Simulation summary

RbAsF<sub>6</sub> (rubidium hexafluoroarsenate(V)) (space group R-3) was studied in PBEsol, where its calculated energy gap equals 5.21 eV.
Within r2SCAN, Ni3Sn (space group R-3m) is found to have a magnetic moment of 0.38 μB per atom.
Within PBEsol, Li2TaNbO6 (space group R-3) is found to have an electron effective mass of 0.61 m0.
Within PBE, cubic AgBaLaTeO6 (space group F-43m) is found to have a calculated E<sub>g</sub>^dir of 0.182 eV.
Within PBE, ZrW5N6 (space group P-31m) (+0.5% uniaxial strain along [1-100]) is found to have a density of electronic states g(E) within roughly 0.4 eV on either side of the Fermi level of 0.435 states/eV per atom, a total energy per atom referenced to zero strain of 0.309 meV atom⁻¹ and a tension-positive uniaxial stress of 1.952 GPa.
Within PBE, ordered BaZr<sub>0.5</sub>Ti<sub>0.5</sub>O<sub>3</sub> (space group P4/mmm) (-1.5% biaxial strain in the (110) plane) (remark: doubtful: the result may have an error that comes from the set-up or the analysis) is found to have an electron effective mass of 0.65 m0.
ZnLa<sub>2</sub>P<sub>2</sub>Te (space group P-6m2) was studied in PBE, where its ΔE<sub>f</sub> equals -1.05 eV per atom.
ordered Sn<sub>1.5</sub>Ge<sub>0.5</sub>SiN<sub>4</sub> (space group Pm) (-3.6% biaxial strain in the (001) plane) was studied in PBEsol, where its total energy per atom referenced to zero strain equals 21.96 meV atom⁻¹ and its direction-averaged in-plane stress σ<sub>ip</sub> (positive for tension) equals -7.466 GPa.
Pb<sub>3</sub>ZnO<sub>4</sub> (space group Cm) was studied in PBE (remark: doubtful: it includes the strain energy of another functional's geometry), where its ΔE<sub>f</sub> equals -1.00 eV per atom.
Within GFN1-xTB (tight binding), ordered GaP<sub>0.5</sub>As<sub>0.5</sub> (space group P3m1) is found to have a stiffness matrix element C44 of 29.40 GPa, a Poisson's ratio (Hill) of 0.276, a Vickers hardness predicted by an empirical model of 4.988 GPa, a v<sub>L</sub> (polycrystal) of 4.933 km/s, a transverse wave speed c<sub>T</sub> in a polycrystalline solid of 2.743 km/s and a Debye temperature (elastic) of 318.9 K.
In the lab, BiOI (P4/nmm) shows a volume of 24.34 Å³/atom (295 K, diffraction). Within SevenNet-l3i5+D3(BJ) (machine-learned potential), tetragonal bismuthyl iodide (space group P4/nmm) is found to have a cell volume per atom of 24.1 Å³ per atom.
In<sub>6</sub>Sn (space group C2/m) (-1.5% biaxial strain in the (001) plane) was studied in PBE, where its calculated energy gap equals 0.00 eV.